PET-OMAD-S (machine-learned potential) gives InGaSe2 (space group P4/mmm) (+4.5% biaxial strain in the (001) plane) a strain energy of 21.78 meV per atom and a mean in-plane normal stress in the tension-positive convention of 3.211 GPa.
MACE-MPA-0 (machine-learned potential) predicts that ordered LiTa0.5Nb0.5O3 (space group R3, No. 146) (R3 atomic arrangement with 60% mixed pairs) has a formation energy from the elements of -2.7 eV per atom.
PBE predicts that ordered MgSn0.5Si0.5O3 (space group R3, No. 146) (+3.6% [0001] uniaxial strain) (remark: without LO-TO splitting) has a highest Γ-point phonon frequency of 657 cm^-1.
PBEsol gives Zr2LaKO6 (space group Amm2, No. 38) (remark: without LO-TO splitting) a highest Γ-point phonon frequency of 746 cm^-1.
HSE06@PBE gives PtSnS4 (space group P3m1, No. 156) (-1.6% [11-20] uniaxial strain) (remark: doubtful: the k-points may have missed a band edge, or a crossing of bands) a computed direct band gap of 2.139 eV.
PBEsol gives SiGe5N8 (space group Pm) (-1.5% biaxial strain in the (001) plane) (remark: doubtful) a direction-averaged hole mass mh (harmonic mean) of 3.436 m₀.
PBEsol predicts that Ni2PdTiSi8 (space group Cmmm, No. 65) has a formation energy from the elements of -0.3 eV per atom.
rev-vdW-DF2 gives SnPbBr4 (space group P2/m) (+1.8% shear strain between [010] and [001]) a direction-averaged hole mass mh (harmonic mean) of 0.908 m₀, a strain energy of 0.363 meV per atom and a σ_shear of 0.187 GPa.
In the lab, GaPO4 (P3121) shows a band gap of 7.1 eV. PBE+D3 gives alpha-GaPO4 (space group P3121, No. 152) a computed electronic band gap of 4.3 eV.
PBE predicts that Cs3K3O2Br2 (space group Fmmm) has a direction-averaged hole mass mh (harmonic mean) of 0.891 m₀.
LDA gives HfZr2O6 (space group P-3m1) a computed electronic band gap of 3.3 eV.
rev-vdW-DF2 predicts that MoW2NbSe8 (space group Pmm2, No. 25) (+1% [001] uniaxial strain) has a unit cell dimension a of 3.335 Å, a unit-cell parameter b of 12.89 Å, a lattice parameter c of 5.847 Å, a crystallographic density Dx of 7.848 g/cm^3, an average distance from each atom to its closest neighbor of 2.553 Å and a smallest first-neighbour distance of selenium of 2.548 Å.